First-principles data

When tetragonal LuPd2Ga2 (I4/mmm, tetragonal) is calculated with WC (remark: doubtful: it includes the strain energy of another functional's geometry), the heat of formation is -0.71 eV/atom. When HgSbO2F (P21/m) is calculated with rVV10 (remark: without LO-TO splitting), the highest Γ-point phonon frequency is 575 cm⁻¹. When P4Se4Br3Cl (Cm) is calculated with PBEsol+D3(BJ), the calculated bandgap energy is 0.56 eV. We ran HSE on tetragonal Ti3Cu2Al (P4/mmm, tetragonal) (remark: doubtful: it includes the strain energy of another functional's geometry) and found that its heat of formation is -0.12 eV/atom. When tetragonal Ga2SSe2 (I4_1md, tetragonal) is calculated with PET-OMat-S (machine-learned potential), the elastic stiffness c44 is 16.06 GPa, the polycrystalline Poisson's ratio ν (Hill average) is 0.236, the vL (polycrystal) is 3.595 km s⁻¹, the polycrystalline transverse sound velocity is 2.114 km s⁻¹ and the Debye temperature (elastic) is 227.5 K. When TlMgRhI6 (P312) is calculated with PET-MAD-S 1.6 (machine-learned potential), the volume per atom is 39.1 A^3/atom. When cubic MnNi2Al (Fm-3m, cubic) is calculated with LDA, the heat of formation is -0.33 eV/atom. When MnNi2Al (alloy, Pm-3m) is measured, the formation enthalpy is -128 kJ/mol (high-temperature direct reaction calorimetry). We ran HISS on cubic PtSn (P2_13, cubic) and found that its calculated bandgap energy is 0.00 eV. Experimentally, PtSn (B8_1, P63/mmc) has a band gap of 0 eV (a metal, no gap). We ran LDA (VWN) on tetragonal TiNbMo6 (P4/mmm, tetragonal) and found that its DOS within ~0.2 eV of EF is 0.611 states/eV per atom. When tetragonal TaSi2C3 (I-4m2, tetragonal) is calculated with GGA-PBEsol, the elastic stiffness c33 is 318.9 GPa, the elastic stiffness c44 is 79.91 GPa, the orientationally averaged unscreened plasma frequency is 3.533 eV, the in-plane Drude plasma frequency is 4.000 eV, the c-axis Drude plasma frequency is 2.332 eV and the orientation-averaged ρλ product is 16.37 10⁻¹⁶ Ω m². When monoclinic Cs5F4Br (C2/m, monoclinic) is calculated with PET-MAD-S 1.6 (machine-learned potential), the volume per atom is 31.2 A^3/atom. When monoclinic Ba2BiSbO2Te3 (Cm, monoclinic) is calculated with r2SCAN-L, the volume per atom is 30.2 A^3/atom. We ran HSE06+D3(BJ) on monoclinic Ti2Te5S (Pm, monoclinic) and found that its heat of formation is -0.71 eV/atom. We ran GGA-PBEsol on orthorhombic BaMgAg2Ga (Imm2, orthorhombic) and found that its DOS within ~0.2 eV of EF is 0.626 states/eV per atom, its orientationally averaged unscreened plasma frequency is 4.478 eV and its orientation-averaged ρλ product is 14.83 10⁻¹⁶ Ω m². We ran HSE on In2Al3N4Sb (R3m) and found that its heat of formation is -0.32 eV/atom. When PdAg (Fd-3m) is calculated with r²SCAN, the a is 7.991 angstrom, the crystal density is 11.16 g/cm3 and the mean nearest-neighbor separation is 2.825 angstrom. When MgYPt2 (Fm-3m) is calculated with LDA, the elastic stiffness c44 is 37.08 GPa, the polycrystalline Poisson's ratio ν (Hill average) is 0.420, the vL (polycrystal) is 3.712 km s⁻¹, the polycrystalline transverse sound velocity is 1.381 km s⁻¹ and the Debye temperature (elastic) is 178.5 K. When MgZn4Se2STe2 (Cm) is calculated with GGA-PBEsol, the calculated bandgap energy is 1.15 eV. We ran PET-OMat-S (machine-learned potential) on orthorhombic La2NiZn (Amm2, orthorhombic) (at 6 GPa) and found that its wavenumber of the lowest-lying optical phonon at the Brillouin zone centre (negative if imaginary) is 66.78 cm⁻¹. When orthorhombic Al5Sb3Se3 (Pmm2, orthorhombic) is calculated with PET-MAD-S 1.6 (machine-learned potential), the isotropic shear modulus μ (Hill approximation) is 20.90 GPa, the VRH Young's modulus is 52.61 GPa, the polycrystalline Poisson's ratio ν (Hill average) is 0.259, the vL (polycrystal) is 4.051 km s⁻¹, the polycrystalline transverse sound velocity is 2.311 km s⁻¹ and the Debye temperature (elastic) is 250.5 K. We ran HSE on orthorhombic HgPb2Sn2Te5 (Imm2, orthorhombic) and found that its DOS within ~0.2 eV of EF is 0.166 states/eV per atom. When MgIrNiGa (I-4m2) is calculated with r²SCAN, the a is 4.229 angstrom, the length of lattice vector c is 6.003 angstrom, the crystal density is 10.67 g/cm3, the mean nearest-neighbor separation is 2.593 angstrom and the average distance from Mg to its 8 nearest neighbors is 2.593 angstrom. When tetragonal Hf2CuIn (P4/mmm, tetragonal) is calculated with r2SCAN-L, the DOS within ~0.2 eV of EF is 0.699 states/eV per atom and the average Fermi velocity is 3.084 10⁵ m/s. We ran r²SCAN on tetragonal ZrIr2Zn (P4/mmm, tetragonal) (-0.75% biaxial strain in the (110) plane) and found that its volume per atom is 15.4 A^3/atom.